According to PBE, AlNbCN (space group P3m1) has a density of electronic states g(E) within roughly 0.2 eV on either side of the Fermi level of 0.637 states/eV per atom and a mean Fermi velocity ⟨v_F⟩ of 2.276 10⁵ m/s.

At the PET-OMAD-S (machine-learned potential) level, CdHgSeTe (space group P3m1) shows a minimum optical phonon frequency ω_min at the Γ point (imaginary modes negative) of 21.90 cm⁻¹.

At the r2SCAN level, fcc lithium metal shows a volume of 21.0 Å^3/atom. Experiment gives it a volume of 21.35 Å³/atom (diffraction).

At the r2SCAN level, Mo2N (space group P42/mnm) (on the lattice of Ti2N) shows a density of electronic states g(E) within roughly 0.2 eV on either side of the Fermi level of 0.626 states/eV per atom, an isotropically averaged Drude plasma energy of 4.332 eV, a ħω_p,ab of 3.855 eV, a bare c-axis plasma frequency ω_p,c of 5.157 eV, a product of resistivity and electron mean free path, averaged over directions of 10.78 10⁻¹⁶ Ω m² and a basal-plane resistivity scaling figure of merit (ρ_0λ) of 14.59 10⁻¹⁶ Ω m².

According to PET-OMat-S (machine-learned potential), delafossite copper scandium oxide (space group R-3m, rhombohedral) has a bulk modulus of 137 GPa.

At the PBE level, zinc germanium nitride (space group R-3m, rhombohedral) shows a volume of 10.0 Å^3/atom. As measured, ZnGeN2 (Pna21) has a volume of 11.40 Å³/atom (diffraction).

According to PBE, Ti (space group P6/mmm) (+0.5% uniaxial strain along [1-100]) has a density of electronic states g(E) within roughly 0.2 eV on either side of the Fermi level of 0.935 states/eV per atom and a mean Fermi velocity ⟨v_F⟩ of 2.274 10⁵ m/s.

According to PBE, N1 Ta1 V1 (space group P4/nmm, tetragonal) has a density of electronic states g(E) within roughly 0.2 eV on either side of the Fermi level of 0.426 states/eV per atom.

At the HSE06 level, rock-salt magnesia (-2.4% biaxial strain in the (111) plane) shows a calculated band gap of 6.76 eV. As measured, unstrained MgO (Fm-3m) has a band gap of 7.8 eV.

According to optB86b-vdW, LiAl (space group Fd-3m) (on the lattice of LiZn) has a bulk modulus of 73 GPa.

At the LDA level, zinc-blende AlAs (space group F-43m) shows a calculated band gap of 1.36 eV. Experiment gives it a band gap of 2.16 eV (298 K).

According to PBEsol, C2 Mo1 Ti1 V1 (space group R3m, rhombohedral) has an intrinsic resistivity at 300 K of 19.6 μΩ·cm.

At the PBEsol level, YAuGe (space group P63mc) (on the lattice of LuAuGe) (remark: doubtful) shows an intrinsic resistivity at 300 K of 65.3 μΩ·cm.

At the PBEsol level, rutile platinum(IV) oxide (space group P4_2/mnm, tetragonal) shows a volumetric mass density of 11.53 g/cc, a mean NN distance of 1.979 Å, a cell length a of 4.519 Å, a cell length c of 3.204 Å and an average of the 6 shortest interatomic distances from the Pt site of 2.001 Å. In experiments on it, a = 4.485, c = 3.13 Å (powder). In experiments on PtO2 (phase not stated), the density is 10200 kg/m³ (298 K).

According to PBE, 2H-elemental silver (+1% biaxial strain in the (0001) plane) (remark: doubtful) has an E_strain of 1.803 meV atom⁻¹.

At the PBEsol level, InAl2Sb2As (space group I-4m2) shows a hole conductivity effective mass (directional harmonic mean) of 0.092 m_e, a shear modulus (VRH average) of 27.39 GPa, a Young's modulus (Voigt–Reuss–Hill average) of 70.40 GPa, a stiffness matrix element C11 of 97.76 GPa and a stiffness matrix element C12 of 25.59 GPa.

According to PBEsol, wurtzite aluminum nitride (space group P6_3mc, hexagonal) has a minimum optical phonon frequency ω_min at the Γ point (imaginary modes negative) of 235.7 cm⁻¹.

According to LDA, N1 V1 W1 (space group P4/nmm, tetragonal) (remark: doubtful: it includes the strain energy of another functional's geometry) has an E_f of -0.76 eV per atom.

According to PBEsol, C54-titanium disilicide (-1.5% uniaxial strain along [010]) has a longest center-to-vertex distance in the Ti coordination polyhedron of 2.725 Å and an average strain perpendicular to the loading direction of 0.098 %.

According to PET-OMAD-S (machine-learned potential), Ag1 Pt1 W2 (space group Pmm2, orthorhombic) (remark: without LO-TO splitting) has an ω_max(Γ) of 210 cm⁻¹.

At the PBEsol level, K4I3F (space group Pm-3m) shows a shear modulus (VRH average) of 6.95 GPa, a Young's modulus (Voigt–Reuss–Hill average) of 17.75 GPa, a max. Γ phonon freq. (computed cell) of 138.2 cm⁻¹, a Hill-averaged Poisson ratio of 0.278, a longitudinal wave speed c_L in a polycrystal of 2.775 km s⁻¹ and an isotropic aggregate V_S of 1.538 km s⁻¹.

According to LDA, As1 In4 P3 (space group P-43m, cubic) has an E_f of -0.21 eV per atom.

At the PET-OMAD-S (machine-learned potential) level, cubic antiperovskite Ca3NBi shows an E_f of -1.13 eV per atom.

At the PBEsol level, Li1 S2 Sc1 (space group P3m1, trigonal) shows a calculated smallest direct gap of 2.478 eV.

At the AM05 level, rock-salt yttrium arsenide (space group Fm-3m, cubic) shows a volume of 23.8 Å^3/atom. In experiments on YAs (Fm-3m), the volume is 24.21 Å³/atom (diffraction).

According to PBEsol, rock-salt hafnium mononitride (space group Fm-3m, cubic) (at 20 GPa) has a cell length a of 4.410 Å, a volumetric mass density of 14.91 g/cc, a mean NN distance of 2.205 Å, a shortest N–neighbor distance in the first coordination shell of 2.205 Å, a longest center-to-vertex distance in the N coordination polyhedron of 2.205 Å and a volume change of -5.984 %. In experiments on HfN (cubic, Fm-3m) at ambient pressure, a = 4.512 Å (298 K, X-ray diffraction) and the density is 13.9 g/cm³.

At the WC level, B4 zinc(II) oxide shows a hole conductivity effective mass (directional harmonic mean) of 0.406 m_e. Experiment gives ZnO (P63mc) a hole mass of 0.59 m_e (wurtzite, single value).

At the LDA (VWN) level, β1-Cu3Al (at 20 GPa) shows a density of electronic states g(E) within roughly 0.2 eV on either side of the Fermi level of 0.251 states/eV per atom and a mean Fermi velocity ⟨v_F⟩ of 12.04 10⁵ m/s.

At the PBEsol level, AlB2-type hafnium diboride (space group P6/mmm, hexagonal) shows a density of electronic states g(E) within roughly 0.2 eV on either side of the Fermi level of 0.092 states/eV per atom, a shear modulus (VRH average) of 256.7 GPa, a Young's modulus (Voigt–Reuss–Hill average) of 581.8 GPa, a stiffness matrix element C11 of 627.0 GPa, a stiffness matrix element C12 of 63.17 GPa and a stiffness matrix element C13 of 132.5 GPa. In the lab, it shows a shear modulus of 223 GPa (ceramic) and a Young's modulus of 520 GPa (approximate value).

According to HSE06, Al4 As3 Sb1 (space group I-42m, tetragonal) has a calculated smallest direct gap of 1.797 eV.

At the PET-MAD-S 1.6 (machine-learned potential) level, B1 lithium fluoride (at 6 GPa) shows a directionally averaged lattice thermal conductivity κ_L at room temperature of 26.52 W/m-K and a lattice thermal conductivity (κ_xx + κ_yy + κ_zz)/3 at room temperature with one isotope per element of 26.85 W/m-K. In experiments on LiF (Fm-3m) at ambient pressure, the thermal conductivity is 0.1 W/(cm K) (273 K, lattice part, isotopically pure 7Li).

At the PBEsol level, Ruddlesden-Popper Sr2TiO4 (space group I4/mmm) (-2% biaxial strain in the (001) plane) (remark: doubtful) shows an average electron effective mass of 0.56 m_e.